Simulation summary

crystal, symmetry, case, method, remark, ω_max(Γ) [cm^-1], experiment
GaAl2As3, #63, -, PET-OMat-S (machine-learned potential), without LO-TO splitting, 336, -
InSc2N3, #164, constrained to the YSc2N3 lattice, PBE, without LO-TO splitting, 570, -
Zn2SeTe, P3m1, +4.5% shear strain between [11-20] and [1-100], Stillinger-Weber (force field), without LO-TO splitting, 315, -
Ag2NiSn, #6, -, PW91, without LO-TO splitting, 196, -
YScGaN3, I4mm, on the lattice of YScInN3, PBE, without LO-TO splitting, 568, -
GeSi5, #10, -, PBEsol, without LO-TO splitting, 502, -
WSSe, -, "two-dimensional (2D) nanosheet, in-plane ε_xx = ε_yy = +1%", Stillinger-Weber (force field), without LO-TO splitting, 483, -
LiBeAs, #129, "uniaxial [100] strain of +2%, laterally clamped", LDA, without LO-TO splitting, 563, -
Cs2Ag8Te3Se3, #25, -, MACE-MPA-0 (machine-learned potential), without LO-TO splitting, 143, -
Cd2SeTe, P3m1, -, r²SCAN, without LO-TO splitting, 174, -
KRbCu2F6, #225, -, PET-OMat-S (machine-learned potential), without LO-TO splitting, 367, -
cubic antiperovskite Ba3NSb, #221, -, PBEsol, without LO-TO splitting, 112, -
LiFeN, #186, uniaxial strain ∥ [0001]: +1.5%, PBEsol, without LO-TO splitting, 748, -
ZB GaAs, -, "uniaxial [110] strain of +1.6%, laterally clamped", PBE, without LO-TO splitting, 246, unstrained GaAs (F-43m): highest zone-centre phonon = 267.5 cm⁻¹ (zone-centre TO phonon)
NbMo3C2N2, #6, -, PET-MAD-S 1.6 (machine-learned potential), without LO-TO splitting, 631, -
SnSiO4, #65, -, LDA, without LO-TO splitting, 848, -